Computed values

## Al2Mo3O12 [Pbcn]
r2SCAN+U results
ΔEf: -2.37 eV per atom

## CaTaN2 [R-3m], compare: mixture
PBEsol results
V0 (PBEsol): 11.79 Å^3/atom
E_f (PBEsol): -1.394 eV per atom
observed: formation enthalpy -643.7 kJ/mol (powder, high-temperature oxide melt drop solution calorimetry)

## InV3O9 [P2_1/m]
HSE06 with spin-orbit coupling where it matters, at 300 K results
n-type DOS effective mass md* at the HSE06 level: 5.05 m_e

## MgTiN2 [R-3m]
the study of doping limits (r2SCAN, against HSE06's band edges) results
n-type Fermi-level pinning position below the conduction band edge: -0.28 eV
p-type doping limit above the VBM: 0.81 eV